Calculated properties

- sapphire (aluminium oxide), (11-23)-oriented surface: r²SCAN surface formation energy 2.2 J/m2 [experimental value: Al2O3 (R-3c): mean surface energy = 1 J/m² (from equilibrium with liquid nickel, sessile drop)]
- NaLaNb<sub>2</sub>O<sub>7</sub> in I-4m2, #119, (0 0 1)-oriented surface: r²SCAN surface formation energy 0.6 J/m2
- anhydrite-type sodium perchlorate: r²SCAN average volume per atom 13 Å^3/atom [experimental value: volume = 13.58 Å³/atom (diffraction)]
- CaMgB2O5 in P21/c: r²SCAN calculated density 3.01 g/cm³, energy above the lowest-energy combination of other phases -8 meV per atom, cohesion energy 6.34 eV atom⁻¹
- ordered CuGaTe<sub>1.5</sub>S<sub>0.5</sub> in C2, #5: r2SCAN+rVV10 net magnetization 0.0 μ_B/atom
- LiMgSb in P6<sub>3</sub>mc, #186: r²SCAN computed electronic band gap 1.5 eV
- monoclinic FeC<sub>2</sub>O<sub>4</sub>·2H<sub>2</sub>O: r2SCAN+rVV10 average volume per atom 9 Å^3/atom [experimental value: volume = 9.96 Å³/atom (diffraction)]
- MnAl<sub>3</sub> in Cmcm, #63, (1 1 1)-oriented surface: r²SCAN surface formation energy 1.1 J/m2
- Tm<sub>5</sub>AsS<sub>4</sub> in Immm, #71: r²SCAN average volume per atom 20 Å^3/atom
- YAs3Te6 in P21/m: HSE computed minimum direct band gap 0.60 eV
- SrAuAl<sub>6</sub> in P4/mmm, #123: r²SCAN shear modulus 44 GPa, E 111 GPa
- Mg<sub>2</sub>ZnTe<sub>3</sub> in Cmc2<sub>1</sub>, #36: HSE computed electronic band gap 3.0 eV
- Ti<sub>4</sub>Ir<sub>3</sub> in P-1, #2: r²SCAN shear modulus 83 GPa, E 222 GPa
- Ca2LaRuO6 (calcium lanthanum ruthenium oxide) in Pc: HSE computed minimum direct band gap 2.87 eV
- Sn4S5 in I4/m: r²SCAN average volume per atom 24 Å^3/atom
- BeGeP<sub>2</sub> in I-42d, #122, temperature: 300: self-consistent phonons (a learned potential corrected by r2SCAN, on DFT's structure as the potential relaxed it when warm) lowest static phonon frequency in the supercell at 300 K (SCPH, r2SCAN-corrected potential) 72 cm⁻¹, lowest cell-doubling ω<sub>static</sub> (SCPH, 300 K, r2SCAN-corrected MLP) 103 cm⁻¹, static-limit frequency of the softest q = 0 optical phonon at 300 K from SCPH with a machine-learned force field corrected to r²SCAN 142 cm⁻¹, static frequency of the softest zone-centre optic mode, when that mode is polar, from SCPH at 300 K using an r²SCAN-corrected interatomic potential 142 cm⁻¹, anharmonicity score σ^A with quantum zero-point fluctuations at 300 K from SCPH using an r2SCAN-corrected machine-learned potential 0.18, V(300 K) from SCPH with an ML potential corrected to r²SCAN 17.62 Å^3/atom
- HfTi<sub>5</sub>N<sub>6</sub> in C2/m, #12: r²SCAN formation energy from the elements -1.9 eV atom⁻¹
- ThPd3 in Pm-3m, temperature: 300: Boltzmann equation in r2SCAN (remark: without scattering by electrons; metallic, and in good metals electrons carry most of the heat; the lattice part leaves out scattering by electrons, so may be too high) directionally averaged lattice thermal conductivity κ<sub>L</sub> at 300 K from the r2SCAN phonon BTE 4.61 W/(m K), κ<sub>lat</sub> along the lowest-conductivity axis (T = 300 K, BTE, r²SCAN) 4.61 W/(m K), lattice thermal conductivity anisotropy ratio κ<sub>max</sub>/κ<sub>min</sub> at 300 K (BTE, r2SCAN) 1.00
- spinel Cu<sub>2</sub>GeO<sub>4</sub>: r²SCAN elongation at peak tensile stress 112 %, ideal tensile strength along the c axis 26.3 GPa
- CsCl-type TiCo, (2 2 1)-oriented surface: r²SCAN surface formation energy 2.6 J/m2
- defect chalcopyrite mercury selenogallate: r2SCAN+rVV10 net magnetization 0.0 μ_B/atom
- Ti10Sn3Sb3 in P-62m: r²SCAN average volume per atom 19 Å^3/atom
- magnesium gallium selenide in I-4, #82: r2SCAN+rVV10 bulk modulus B 40 GPa
- Sc<sub>2</sub>OTe<sub>2</sub> in C2/m, #12: r²SCAN formation energy from the elements -2.2 eV atom⁻¹
- Ba<sub>2</sub>H<sub>3</sub>Br in P-3m1, #164: r²SCAN average volume per atom 22 Å^3/atom [experimental value: volume = 21.56 Å³/atom (diffraction)]
- SbSiSe3 in R-3, (0001) surface: r2SCAN+rVV10 ionization energy 5.4 eV
- La4Ni3Zn in Pmm2, (001) surface, no spin: r²SCAN surface formation energy 0.6 J/m2
- tungsten hemiboride in I4/m, #87: r²SCAN shear modulus 174 GPa, E 447 GPa
- cubic tripotassium antimonide: r²SCAN calculated density 2.63 g/cm³, energy above the lowest-energy combination of other phases 15 meV per atom, cohesion energy 1.82 eV atom⁻¹ [experimental value: density = 2.59 g/cm³ (cubic, BiF3 type, X-ray density)]
- ordered Mg<sub>0.5</sub>Cd<sub>0.5</sub>Se in P-4m2, #115: HSE computed minimum direct band gap 2.49 eV
- YFe<sub>5</sub>B<sub>2</sub> in Immm, #71: r²SCAN highest magnetic moment on any atom 2.36 Bohr magnetons, μ<sub>0M</sub> 1.31 T, magnitude of the spin polarization at the Fermi level 6 %, energy of the lowest non-ferromagnetic order relative to the ferromagnetic state 131 meV per magnetic atom
- alpha-PbO2-type magnesium dihydride: r²SCAN formation energy from the elements -0.3 eV atom⁻¹ [experimental value: MgH2 (P42/mnm): formation enthalpy = -75.3 kJ/mol (298.15 K)]